Computed values

Compound & Space group & Case & Theory & Remark & Result & experiment \\
\hline
monoclinic CoPS (cobalt phosphosulfide) & P2$_{1}$/c & (100) face, 10.7 Å thick film & LDA & - & E$_{vac}$ − E$_{VBM}$ 5.2 eV & - \\
(100)-oriented orthorhombic Ga$_{3}$In$_{2}$AsSb$_{4}$ surface & Imm2 & 4.4 Å thick film & HSE06 & doubtful: it includes the strain energy of another functional's geometry & surface energy 0.4 J/m^2 & - \\
tetragonal Ni$_{2}$Pt$_{2}$Co & I4mm & neutral cobalt antisite on the nickel site ($\mathrm{Co_{Ni}}$) (next to 4 Co, 4 Ni and 4 Pt), 25 atoms/cell & PBEsol & - & electronic DOS in a window of about ±0.4 eV centered on the Fermi energy 1.294 states/eV per atom; DOS spin polarization near E$_{F}$ -44.82 %; total spin moment m$_{s}$ of the cell 19.75 μ_B; largest local spin magnetic moment μ$_{spin}$ 1.882 μ_B & - \\
tetragonal Al$_{2}$Ga$_{2}$Mg & I4/mmm & - & rMS-RPBEl & doubtful: it includes the strain energy of another functional's geometry & E$_{form}$ 0.0 eV atom⁻¹ & - \\
(100)-oriented tetragonal WHfO$_{4}$ surface & P4/nmm & 5.3 Å thick film & vdW-DF-cx & doubtful: the cells may differ in a second way, such as a distortion that only some of them made, so their differences needn't come from the stated change & work function Φ 3.3 eV & - \\
tetragonal NbZrN & P4/nmm & - & r2SCAN & - & mean atomic volume 14 A^3/atom & - \\
monoclinic Ta$_{2}$BaSe$_{2}$S$_{4}$ & Cm & - & HSE06 & - & electron effective mass m* 0.90 mₑ & - \\
(110)-oriented tetragonal AlGa$_{4}$Co$_{5}$ surface & P4/mmm & 8.0 Å thick film & LDA & - & electronic DOS in a window of about ±0.2 eV centered on the Fermi energy 0.764 states/eV per atom & - \\
BiSbSe2Te & R3m & sheet, 2 layers & HSE06@PBE & - & calculated min. direct gap 1.121 eV & bulk BiSbSe2Te (tetradymite solid solution, R-3m): band gap 0.3 eV (77 K, scanning tunneling spectroscopy) \\
HfTeSCl2 & Cm & - & r²SCAN+D3(BJ) & - & electron effective mass m* 0.46 mₑ & - \\
monoclinic PtNaCsAs$_{2}$ & C2/c & - & r2SCAN & - & lattice parameter a 6.903 angstrom; b lattice parameter 12.78 angstrom; c-axis length 6.252 angstrom & - \\
orthorhombic Cu$_{2}$SiS$_{3}$ & Cmc2$_{1}$ & cobalt-for-silicon substitution ($\mathrm{Co_{Si}}$), 16.7% Co-doped & r2SCAN & doubtful: the moment doesn't fit the electron count, so bands are partly filled on this k-mesh & calculated width of the largest electronic gap close to E$_{F}$ 0.699 eV; calculated gap between the highest occupied and lowest unoccupied levels 0.000 eV & undoped Cu2SiS3 (phase not stated): band gap 2.56 eV \\
trigonal TiCr$_{2}$Ag$_{2}$Se$_{6}$ & P$\bar{3}$1m & - & PBEsol & - & magnetization M 0.5 μ_B/atom & - \\
(110)-oriented C54 titanium digermanide surface & Fddd & 4.3 Å thick film & PBEsol & - & work function Φ 4.0 eV & - \\
(100)-oriented tetragonal GaNiFeNb surface & I$\bar{4}$m2 & 7.7 Å thick film & r²SCAN+rVV10 & - & calculated E$_{gap}$ 0.0 eV & - \\
(100)-oriented orthorhombic CuPd$_{2}$Ca$_{2}$ surface & Fdd2 & 7.2 Å thick film & r2SCAN & - & ⟨d$_{NN}$⟩ 2.659 angstrom; geometric slab thickness excluding atomic radii 6.391 angstrom; shortest nearest-neighbor distance 2.449 angstrom & - \\
orthorhombic Sn$_{4}$IrPd$_{3}$La$_{2}$ & C222 & - & r²SCAN+rVV10 & - & electronic DOS in a window of about ±0.4 eV centered on the Fermi energy 0.552 states/eV per atom & - \\
MgHg2STeSe & P1 & - & HISS & - & mean atomic volume 29 A^3/atom & - \\
(101)-oriented tetragonal PtRu$_{2}$Ti$_{3}$ surface & P4/mmm & 11.7 Å thick film & HSE06 & - & calculated E$_{gap}$ 0.0 eV & - \\
AgSi2As3 & Cc & - & r2SCAN & - & mean atomic volume 22 A^3/atom & - \\
monoclinic TiZr$_{3}$S$_{4}$Se$_{4}$ & Cm & - & PBEsol+DMFT & - & long-time d-shell moment in the paramagnet (maximum over sites) 0.044 μ_B; largest instantaneous d-shell moment m$_{inst}$ 1.434 μ_B & - \\
trigonal Hf$_{6}$CN$_{2}$ & P$\bar{3}$1m & - & PBEsol & - & frequency of the lowest Γ-point optical mode (negative values denote imaginary frequencies) 110.5 1/cm & - \\
WMoS3Te & R3m & - & PBEsol+DMFT & - & long-time d-shell moment in the paramagnet (maximum over sites) 0.045 μ_B; largest instantaneous d-shell moment m$_{inst}$ 1.758 μ_B & - \\
trigonal SnLiRbCl$_{6}$ & P312 & - & SevenNet-0 (machine-learned potential) & - & frequency of the lowest Γ-point optical mode (negative values denote imaginary frequencies) 49.56 1/cm & - \\
CaRuPtSi2 & I-4m2 & neutral Ca interstitial, 25-atom cell & r²SCAN+SOC & - & electronic DOS in a window of about ±0.4 eV centered on the Fermi energy 0.313 states/eV per atom & - \\
tetragonal Co$_{2}$RhNb & P4/mmm & iron-for-rhodium substitution ($\mathrm{Fe_{Rh}}$), 1 in every 8 substituted & LDA & doubtful: it includes the strain energy of another functional's geometry & substitutional energy 1.4 eV & - \\
Y2MnFe3Ge4 & C222 & - & SevenNet-0 (machine-learned potential) & - & Voigt–Reuss–Hill shear modulus 25.00 GPa; E$_{VRH}$ 66.63 GPa; maximum phonon frequency at Γ (simulation cell) 251.8 1/cm; ΔH$_{mix}$ relative to YMn$_{2}$Ge$_{2}$ (I4/mmm) and YFe$_{2}$Ge$_{2}$ (I4/mmm) 6.415 meV per atom; Poisson's ratio ν$_{H}$ in the Hill approximation 0.333; polycrystalline longitudinal sound velocity 3.806 km s⁻¹ & - \\
(010)-oriented orthorhombic Cd$_{2}$MgSe$_{3}$ surface & Imm2 & 6.4 Å thick film & HSE06 & - & calculated min. direct gap 2.776 eV & - \\
orthorhombic Ni$_{3}$ZrHf & Cmc2$_{1}$ & - & r²SCAN+rVV10 & - & electronic DOS in a window of about ±0.4 eV centered on the Fermi energy 0.902 states/eV per atom; ΔH$_{mix}$ relative to Zr$_{2}$Ni$_{3}$ (Cmce) and Hf$_{2}$Ni$_{3}$ (Cmce) 1.318 meV per atom & - \\
monoclinic InVO4 & C2/m & - & r²SCAN+D3(BJ) & - & E$_{form}$ -2.3 eV atom⁻¹ & - \\
tetragonal CuFr$_{2}$F$_{5}$ & P4/mmm & - & r2SCAN & - & lattice parameter a 6.697 angstrom; c-axis length 4.020 angstrom & - \\
GaCl & C2/m & sheet, 4 layers & r²SCAN+D3(BJ) & - & E$_{vac}$ − E$_{VBM}$ 4.8 eV & - \\